{"formula": "zinc-blende CdSe", "xc": "PBE+D3(BJ)", "bulk modulus [GPa]": 50, "expt.": "CdSe (wurtzite, P63mc): bulk modulus = 53 GPa"}
{"formula": "antifluorite Rb2Se", "sg": "Fm-3m", "case": "+0.8% biaxial strain in the (110) plane", "xc": "PBEsol+D3(BJ)", "mean electronic dielectric constant ε∞": 3.383, "direction-averaged n(0)": 1.839}
{"formula": "Cu2Al2SbPCl2", "sg": "C2", "case": "+0.8% biaxial strain in the (100) plane", "xc": "PBE", "a [Å]": 12.37, "lattice constant b [Å]": 5.811, "cell length c [Å]": 6.533, "density [g cm⁻³]": 3.212, "average nearest-neighbour interatomic distance [Å]": 2.299, "shortest Cu nearest-neighbour distance [Å]": 2.198}
{"formula": "BiCrO3", "sg": "R32", "xc": "PBEsol", "Hill-averaged shear modulus GH [GPa]": 41.39, "Young's modulus (Voigt–Reuss–Hill average) [GPa]": 113.9, "single-crystal elastic constant C11 [GPa]": 244.7, "single-crystal elastic constant C12 [GPa]": 154.2, "single-crystal elastic constant C13 [GPa]": 129.2, "single-crystal elastic constant C33 [GPa]": 146.3}
{"formula": "Al2CuIr", "sg": "P4/mmm", "case": "at p = 4 GPa", "xc": "PET-MAD-S 1.6 (machine-learned potential)", "atomic volume [Å3/atom]": 12.9}
{"formula": "Sc2Ge2S5", "sg": "P-3m1", "xc": "rVV10", "remark": "without LO-TO splitting", "highest phonon wavenumber at q = 0 (without LO–TO splitting) [cm-1]": 337}
{"formula": "FePO4", "sg": "Cmcm", "xc": "r²SCAN", "remark": "doubtful: it includes the strain energy of another functional's geometry", "ΔEf [eV/atom]": -2.12, "expt.": "FePO4 (phase not stated): formation enthalpy = -299.6 kcal/mol (298 K)"}
{"formula": "NiCu3", "sg": "I4/mmm", "case": "uniaxial ε_[100] = +2%, ε⊥ = 0", "xc": "WC", "average vF [10⁵ m/s]": 5.408}
{"formula": "MoTaS2Se2", "case": "sheet", "xc": "PBEsol", "average nearest-neighbour interatomic distance [Å]": 2.462, "vertical distance between the top and bottom atoms [Å]": 3.342, "a [Å]": 3.298, "lattice constant b [Å]": 5.704, "mean distance d_avg of the 6 nearest atoms from the Ta site [Å]": 2.520}
{"formula": "Sr2LaTaAs4", "sg": "C2/m", "xc": "optB86b-vdW", "atomic volume [Å3/atom]": 26.1}
{"formula": "Pt2InP", "sg": "Pmn21", "case": "+2% uniaxial strain along [001], other dimensions held", "xc": "PBEsol", "average nearest-neighbour interatomic distance [Å]": 2.477, "shortest P nearest-neighbour distance [Å]": 2.382, "largest P–ligand distance in the first coordination shell [Å]": 2.692}
{"formula": "Al2NiLa", "sg": "Cmmm", "xc": "PBEsol", "atomic volume [Å3/atom]": 19.8}